Comparing methods with experiment: lattice constant c

BaAuSb (P63/mmc)
- calculated, DFT (PBEsol): 9.22 Å
- calculated, r2SCAN meta-GGA: 9.418 Å
- measured: 9.327 Å (synchrotron powder X-ray diffraction)
- measured: 9.298 Å (diffraction)
- measured: 9.307 Å (293 K, diffraction)

KEuO2 (R-3m)
- calculated, DFT (PBEsol): 18.45 Å
- measured: 18.58 Å (α-NaFeO2 type, X-ray powder diffraction)

MnTe (P63/mmc)
- calculated, DFT (PBEsol): 6.239 Å
- measured: 6.69 Å (NiAs type)
- measured: 6.672 Å (α, NiAs type, 175 K)
- measured: 6.712 Å (NiAs type)

Na2La2Ti3O10 (I4/mmm)
- calculated, DFT (PBEsol): 28.48 Å
- calculated, r2SCAN meta-GGA: 28.59 Å
- measured: 28.538 Å (powder XRD)
- measured: 28.574 Å (diffraction)